DFT results

SevenNet-0 (machine-learned potential) gives tetragonal lanthanum dicarbide [I4/mmm, No. 139] (pressurized to 6 GPa) a volume of 16.1 Å³ per atom. Experimentally, LaC2 (I4/mmm) at ambient pressure has a volume of 16.95 Å³/atom (diffraction).
PBE+D3(BJ) predicts that WMoC2O2 [Cm, No. 8] (-1% axial strain in the [010] direction) has a volume of 10.8 Å³ per atom.